DFT results

When Pt3Ir [P-6m2] (on the lattice of Ru3Ir) is calculated with PBEsol, the mean nearest-neighbour (NN) spacing is 2.634 angstrom and the average of the 12 shortest interatomic distances from the Pt site is 2.678 angstrom. Measurements on LaMg2 (Fd-3m) find a volume of 28.27 Å³/atom (diffraction). When C15 LaMg2 is calculated with r2SCAN, the atomic volume is 28.3 Å^3/atom. We ran PBEsol on zinc blende AlP and found that its CBM effective mass is 0.31 m_e. We ran PBEsol on HfZrNb2N4 [Cmmm] and found that its E_f is -1.53 eV/atom. When Ti2CSn MAX phase [P63/mmc] is calculated with PET-OMat-S (machine-learned potential), the atomic volume is 15.1 Å^3/atom. We ran PET-OMAD-S (machine-learned potential) on BaZn2P2 [I4/mmm] (remark: without LO-TO splitting) and found that its highest optical phonon frequency at Γ is 291 cm⁻¹. When Au1 Cs1 [#221] is calculated with HSE06@PBE, the theoretical direct band gap is 1.499 eV. In the lab, Ge (Fd-3m) shows a volume of 22.64 Å³/atom (298 K, diffraction). When hexagonal-diamond Ge is calculated with r2SCAN, the atomic volume is 22.9 Å^3/atom. We ran r2SCAN on alpha-Ta (biaxially strained by -0.75% in the (001) plane) and found that its ρ_0λ within the basal plane is 4.252 10⁻¹⁶ Ω m², its ρ_0 × λ (∥ c) is 4.416 10⁻¹⁶ Ω m², its strain-induced change in total energy is 1.471 meV atom⁻¹ and its mean in-plane stress (negative in compression) is -1.823 GPa. Experiment gives GaAs0.5Sb0.5 (alloy, F-43m) a band gap of 0.81 eV. When CuAu-I-type GaAs0.5Sb0.5 is calculated with PBE, the theoretical band-gap energy is 0.00 eV. We ran LDA on C2 Hf1 Si1 [#160] (biaxially strained by +1% in the (0001) plane) and found that its strain-induced change in total energy is 2.680 meV atom⁻¹ and its mean in-plane stress (negative in compression) is 3.370 GPa. In experiments on unstrained InP (F-43m), the hole mass is 0.4 m_e (298 K). When ZB InP (under biaxial strain of +2% in the (111) plane, other dimensions fixed) is calculated with r2SCAN, the hole effective mass (harmonic mean over directions) is 0.144 m_e, the strain-induced change in total energy is 9.283 meV atom⁻¹ and the mean in-plane stress (negative in compression) is 3.090 GPa. When Co1 Sc2 [#140] (in the Ta2Co lattice) is calculated with PBEsol, the ρ_0 × λ (∥ c) is 16.38 10⁻¹⁶ Ω m². Measurements on PtMg (P213) find a formation enthalpy of -157 kJ/mol (give or take 0.022, at 298 K, by solution calorimetry). We ran PET-OMAD-S (machine-learned potential) on PtMg [P213] and found that its E_f is -0.65 eV/atom. Experimentally, YVO4 (I41/amd) has a Young's modulus of 133 GPa, a C11 of 244.5 GPa (zircon, 300 K, ultrasonic), a C12 of 48.9 GPa and a C13 of 81.2 GPa. We ran PBEsol on zircon-type YVO4 and found that its Hill-averaged shear modulus G_H is 50.72 GPa, its aggregate Young's modulus Y (VRH) is 135.6 GPa, its C11 is 248.3 GPa, its C12 is 50.75 GPa and its C13 is 87.23 GPa. We ran HSE06 on antifluorite Li2Te (P = 3 GPa) and found that its theoretical direct band gap is 4.395 eV.